Computed values

## Pt4Pd2GeSi2 (Immm, no. 71)
MS2 results
remark: doubtful: it includes the strain energy of another functional's geometry
formation energy: -0.56 eV/atom

## ordered Mg0.5Cd0.5Te (R-3m, no. 166)
PBEsol results
theoretical band gap: 0.00 eV

## Cu4Zn (P-6m2)
PBE results
atomic volume: 12.4 Å3/atom

## YSc2GaN4 (P2/m)
PET-MAD-S 1.6+D3(BJ) (machine-learned potential) results
Hill-averaged shear modulus G_H: 122.5 GPa
Hill Young's modulus E_H: 302.1 GPa
ν_VRH: 0.233
longitudinal sound speed in the polycrystalline material: 8.069 km/s
shear sound speed (polycrystalline): 4.760 km/s
θ_D^el: 691.8 K

## As4S3Se3 (Cm), -2.25% biaxial strain in the (100) plane
MACE-MPA-0+D3(BJ) (machine-learned potential) results
atomic volume: 22.5 Å3/atom

## Fe3Cu4In (Pmmm, no. 47)
MACE-MPA-0 (machine-learned potential) results
remark: without LO-TO splitting
highest Γ-point phonon frequency: 230 cm^-1

## Pd2FeNiO4 (C2/m, no. 12)
PBE results
mean density of states in a window of roughly ±0.2 eV centred on E_F: 0.724 states/eV per atom
spin polarization around the Fermi energy: -24.04 %
highest spin moment of any atom: 1.166 Bohr magnetons

## HfZrS3Se (P3m1), +1.2% biaxial strain in the (0001) plane
PBE results
theoretical band gap: 0.57 eV

## HfVO4 (Cmmm), +1.6% uniaxial strain along [100]
SevenNet-0 (machine-learned potential) results
strain energy: 2.732 meV atom⁻¹
axial stress under uniaxial loading (tensile positive): 4.580 GPa

## K2RbBiCl6 (Fm-3m), at 4.5 GPa
PBEsol results
electron effective mass: 0.53 m₀

## PtIrGe2 (Pmc21), +1.6% biaxial strain in the (001) plane, other dimensions held
PBEsol results
mean density of states in a window of roughly ±0.2 eV centred on E_F: 0.166 states/eV per atom
strain energy: 8.968 meV atom⁻¹
average in-plane stress (σ_xx + σ_yy)/2 (tensile > 0): 5.651 GPa

## NaLaNi4Si2 (P-6m2, no. 187)
PBEsol results
formation energy: -0.43 eV/atom

## MnFeCo3Pd3 (R-3m, no. 166)
PBE results
mean density of states in a window of roughly ±0.2 eV centred on E_F: 0.967 states/eV per atom
spin polarization around the Fermi energy: -54.68 %
highest spin moment of any atom: 3.384 Bohr magnetons

## Na2NiF6 (Fm-3m, no. 225)
PBE results
bulk elastic modulus: 28 GPa

## PbBiSbTe4 (I-4m2, no. 119)
LDA results
theoretical band gap: 0.00 eV

## MgNi2O3 (P-3m1, no. 164), -2% biaxial strain in the (0001) plane
PBEsol results
ε_⊥ (normal to the (0001) plane): 1.934 %

## chromium gallium carbide MAX phase, +1.5% uniaxial strain along [1-100]
PBEsol results
cell length a: 2.869 Å
length of lattice vector c: 12.32 Å
density ρ: 7.081 g/cm³
mean nearest-neighbour distance: 2.115 Å
minimum distance from C to its nearest neighbors: 1.947 Å
largest C–ligand distance in the first coordination shell: 1.961 Å
expt.: unstrained Cr2GaC (P63/mmc): a = 2.884, c = 12.605 Å (powder XRD), density = 6.81 g/cm³ (theoretical density from lattice parameters)

## HfCoNiSi2 (F222), F222 order
PBE results
atomic volume: 13.5 Å3/atom

## gallium phosphate (I-4, no. 82)
HSE06@PBE results
theoretical smallest direct gap: 6.993 eV
expt.: GaPO4 (P3121): band gap = 7.1 eV

## Ag2CoSn (F-43m, no. 216)
optB88-vdW results
mean density of states in a window of roughly ±0.2 eV centred on E_F: 0.734 states/eV per atom
mean Fermi speed: 4.253 10⁵ m/s
spin polarization around the Fermi energy: -38.83 %
highest spin moment of any atom: 0.817 Bohr magnetons

## Co3In2 (R-3m, no. 166)
PBEsol results
theoretical band gap: 0.00 eV

## ordered Ga0.6Al0.4P (R3m, no. 160)
LDA results
atomic volume: 19.8 Å3/atom

## ordered ZnS0.5Se0.5 (P3m1, no. 156)
PBEsol results
theoretical band gap: 1.38 eV

## ScTaO4 (P-4m2)
r2SCAN results
formation energy: -3.34 eV/atom

## MoPt2Si3 (Pmc21, no. 26), +2% biaxial strain in the (001) plane, other dimensions held
PBEsol results
mean density of states in a window of roughly ±0.4 eV centred on E_F: 0.220 states/eV per atom
strain energy: 17.49 meV atom⁻¹
average in-plane stress (σ_xx + σ_yy)/2 (tensile > 0): 9.133 GPa

## wurtzite zinc sulfide, -1.5% biaxial strain in the (0001) plane, other dimensions held
SCAN results
theoretical band gap: 2.87 eV
expt.: unstrained ZnS (2H, P63mc): band gap = 3.91 eV (2 K, gap at Gamma)

## Sr3P2As4Cl4 (P3m1, no. 156)
LDA results
remark: doubtful: it includes the strain energy of another functional's geometry
formation energy: -0.91 eV/atom

## beta-quartz GeO2 (P6222), at 4 GPa
r2SCAN results
cell length a: 5.271 Å
length of lattice vector c: 5.901 Å
density ρ: 3.671 g/cm³
mean nearest-neighbour distance: 1.720 Å
mean bond length between the Ge site and its 4 nearest neighbours: 1.720 Å
expt.: GeO2 (phase not stated) at ambient pressure: density = 4.228 g/cm³ (given as specific gravity)

## L10 NiCu (P4/mmm)
PBE results
lowest zone-center optical phonon frequency (negative if imaginary): 186.6 cm^-1

## ZrNiSi2 (Pmn21, no. 31), -3% uniaxial strain along [001]
LDA results
mean density of states in a window of roughly ±0.2 eV centred on E_F: 0.275 states/eV per atom

## Co6TiSiGe5 (P6mm)
PBEsol results
cell length a: 4.924 Å
length of lattice vector c: 7.618 Å
density ρ: 8.230 g/cm³
mean nearest-neighbour distance: 2.407 Å

## Ti2SO (Imm2, no. 44), +2% uniaxial strain along [100]
PBEsol results
largest O–ligand distance in the first coordination shell: 2.224 Å
average lateral strain: -0.647 %